Computed values

Formula; Symmetry; Case; measured; Functional; Remark; Result
WSSe; P-6m2; -; WSSe (P3m1): optical gap 1.89 eV (film, 1 layer, 4 K, reflectance contrast and photoluminescence); rev-vdW-DF2; -; "theoretical max. energy gap near E_F 0.857 eV; theoretical energy gap between occupied and unoccupied states 0.857 eV"
Mg4HfTiO8; C2/m; neutral H interstitial, 28-atom cell, from the pure elements; -; r2SCAN+D3(BJ)-ATM; doubtful: it includes the strain energy of another functional's geometry; formation enthalpy 1.12 eV